GW (G₀W₀@PBEsol) predicts that ordered WSe1.5Te0.5 (space group Pmn21) has a calculated band gap of 1.1 eV.

LDA predicts that ordered Mg0.5Zn0.5O (space group Cm) (under uniaxial strain of +2% in the [100] direction) has a calculated band gap of 1.8 eV. Experimentally, Mg0.5Zn0.5O (alloy) has a band gap of 4.5 eV (film).

PBEsol predicts that ordered Sc3Mg0.5Cd0.5C (space group Fm-3m) ((001) in-plane biaxial strain of +1.5%) has a calculated band gap of 0.0 eV.

r2SCAN+rVV10 gives ordered In0.25Ga0.5Al0.25Sb (space group R3m) (under uniaxial strain of +3% in the [0001] direction) (remark: doubtful: the gap is so narrow that the bands may be crossed or inverted) a calculated band gap of 0.0 eV.

PBEsol predicts that ordered BaZr0.5Ti0.5O3 (space group P4/mmm) (under uniaxial strain of +2% in the [110] direction) has a calculated band gap of 2.2 eV. In experiments on unstrained BaZr0.5Ti0.5O3 (alloy, Pm-3m), the band gap is 3.3 eV (diffuse reflectance).

HSE06@PBE gives γ-tin nitride (at 12 GPa) a calculated band gap of 2.1 eV. In experiments on Sn3N4 (γ, spinel, Fd-3m) at ambient pressure, the band gap is 1.55 eV.

HSE06@PBE predicts that AlBNP (space group P3m1) (at 5 GPa) has a calculated band gap of 2.0 eV.

PBEsol gives ordered W0.25Mo0.75 (space group P2/m) ((001) in-plane biaxial strain of +3%) a calculated band gap of 0.0 eV.

PW91 predicts that zinc-blende indium arsenide has a calculated band gap of 0.0 eV. When it is measured, the band gap is 0.36 eV (cubic, 300 K).

PBE predicts that AuInSSe (space group I212121) has a calculated band gap of 0.0 eV.

HSE06@PBE predicts that lanthanum niobate (space group P2/c) has a calculated band gap of 5.3 eV. Experimentally, LaNbO4 (C2/c) has an optical gap of 4.35 eV (from a fit that allows for excitons, at an unstated temperature, by diffuse reflectance, on a powder).

PBEsol predicts that Hf5TaC4 (space group P-3m1) (on the lattice of Hf5VC4) has a calculated band gap of 0.0 eV.

HSE06@PBE gives rutile germanium dioxide ((001) in-plane biaxial strain of +1%) a calculated band gap of 3.2 eV. Measurements on unstrained GeO2 (rutile, P42/mnm) find a band gap of 4.6 eV.

B3PW91 gives InGa2AlAs4 (space group Pm) a calculated band gap of 1.1 eV.

LDA gives AgCl2Rb (space group P-3m1) (keeping the RbAgBr2 lattice) a calculated band gap of 2.1 eV.

PBEsol gives trimolybdenum phosphide (space group I-42m) a calculated band gap of 0.0 eV. Experiment gives it a band gap of 0 eV (a metal, no gap).

LDA predicts that Ag2CuSn (space group P3m1) (at 7.5 GPa) has a calculated band gap of 0.0 eV.

GLLB-SC gives W2Mo2Se3Te5 (space group P3m1) a calculated band gap of 0.2 eV.

PBEsol predicts that AuIn4 (space group Ccce) ((010) in-plane biaxial strain of +1%) has a calculated band gap of 0.0 eV.

PBEsol predicts that AlTaO4 (space group C2/c) has a calculated band gap of 3.2 eV.

HSE06@PBE predicts that β-gallium(II) sulfide has a calculated band gap of 2.3 eV. Measurements on it find a band gap of 2.5 eV.

LDA gives ordered Hf0.25Zr0.25Ti0.5O2 (space group P422) (under uniaxial strain of -1.5% in the [110] direction) a calculated band gap of 2.8 eV.

PBE gives double perovskite La2MgO6Ti ((001) in-plane biaxial strain of -3%) a calculated band gap of 3.3 eV.

HSE06@PBE predicts that ordered Si1.5Ge1.5N4 (space group Pm) ((001) biaxial strain, ε_∥ = +1%, ε_⊥ = 0) has a calculated band gap of 4.3 eV.